DFT results

When Au2ZnSiS4 [I-4] is calculated with LC-ωPBE, the atomic volume is 20 Å3/atom.

We ran MACE-MPA-0 (machine-learned potential) on BeZnS2 [P3m1] (-1% strain applied along the [1-100] axis) and found that its atomic volume is 17 Å3/atom.

When Co2MnNiB2 [Fmm2] is calculated with DFT (r2SCAN), the atomic volume is 9 Å3/atom.

We ran DFT (r2SCAN) on LiMoOsAl [F-43m] ((001)-plane biaxial strain: +2.4%) and found that its atomic volume is 14 Å3/atom.

When Cs2Cd2SnTe4 [C2/m] is calculated with DFT (r2SCAN), the atomic volume is 39 Å3/atom.

When Mg2Zn3S4Se [Imm2] is calculated with DFT (r2SCAN), the atomic volume is 21 Å3/atom.

Experiment gives MgLiVO4 (Cmcm) at ambient pressure a volume of 10.80 Å³/atom (293 K, diffraction). We ran LDA+U on MgLiVO4 [Cmcm] (at 5 GPa) and found that its atomic volume is 10 Å3/atom.

When CaO2 [C2/c] ((001)-plane biaxial strain: -3%) is calculated with DFT (r2SCAN), the atomic volume is 12 Å3/atom.

When CoPt (P4/mmm) is measured, the volume is 13.34 Å³/atom (diffraction). We ran hybrid DFT (HSE06) on CoPt [Pmma] (remark: not the ground state) and found that its atomic volume is 14 Å3/atom.

Experiment gives RbYS2 (R-3m) a volume of 26.95 Å³/atom (302 K, diffraction). When RbYS2 [R-3m] is calculated with DFT (r2SCAN), the atomic volume is 27 Å3/atom.

We ran DFT (r2SCAN) on FePdPt2 [P4/mmm] (+0.75% strain applied along the [110] axis) and found that its atomic volume is 15 Å3/atom.

When Ru2Pt [I4/mmm] is calculated with DFT-PBEsol, the atomic volume is 14 Å3/atom.

When CdZn6O7 [R3m] is calculated with DFT-PBEsol, the atomic volume is 12 Å3/atom.

When chalcopyrite Ga0.5Al0.5P ((001)-plane biaxial strain: +1.5%) is calculated with DFT (r2SCAN), the atomic volume is 21 Å3/atom.

When ordered Ge0.25Si0.75 [Cmcm] ((001)-plane biaxial strain: -2.25%) is calculated with DFT-PBEsol, the atomic volume is 20 Å3/atom.

We ran MACE-MPA-0 (machine-learned potential) on ScNi4In [Cmmm] and found that its atomic volume is 15 Å3/atom.

When BiInS3 [P2_1/m] ((010)-plane biaxial strain: +1.6%) is calculated with DFT (r2SCAN), the atomic volume is 26 Å3/atom.

We ran DFT (r2SCAN) on Hf2Mo2C3 [I4/mmm] and found that its atomic volume is 13 Å3/atom.

We ran r²SCAN+rVV10 on ZrRu6Si4 [P-6m2] and found that its atomic volume is 14 Å3/atom.

We ran DFT (r2SCAN) on HgGeCl6 [R-3] and found that its atomic volume is 24 Å3/atom.

We ran TM on ZrAgIn2 [P4/mmm] and found that its atomic volume is 20 Å3/atom.

We ran SevenNet-l3i5 (machine-learned potential) on ordered Zr0.5Ti0.5Zn2 [Pmmm] and found that its atomic volume is 16 Å3/atom.

We ran DFT (r2SCAN) on Ag2CdSnSTe3 [Cm] (-3% strain applied along the [010] axis) and found that its atomic volume is 31 Å3/atom.

We ran DFT-PBEsol on ordered Sn0.4375Si0.5625 [R3m] and found that its atomic volume is 26 Å3/atom.